Formula & Symmetry & Case & Functional & Calculated Eg [eV] & experiment \\
\hline
Mg3ZnCd2Te6 & Cm, #8 & - & HSE06@PBE & 2.1 & - \\
rucklidgeite (PbBi2Te4) & R-3m & - & DFT-HSE06 & 1.0 & band gap 0.23 eV (an indirect gap, at 17 K, by angle-resolved photoemission, on a single crystal) \\
(010)-oriented orthorhombic MnCoSi surface & - & 7.2 Å thick & DFT-PBEsol & 0.0 & - \\
SnSi2O6 & C222 & - & DFT (LDA) & 3.2 & - \\